Calculated properties

When intermetallic Re3Fe (P6_3/mmc, #194) is calculated with PBEsol, the atomic volume is 13.5 Å3/atom.
When IAtCl2 (P-1, #2) is calculated with PET-MAD-S 1.6+D3(BJ) (machine-learned potential), the atomic volume is 34.8 Å3/atom.
When LuRu (Pm-3m) is measured, the volume is 18.45 Å³/atom (diffraction). We ran PET-OMat-S (machine-learned potential) on intermetallic LuRu (Pm-3m, #221) and found that its atomic volume is 18.5 Å3/atom.
When Ta2RhTe6 (C2/m) is calculated with r²SCAN+rVV10, the atomic volume is 26.6 Å3/atom.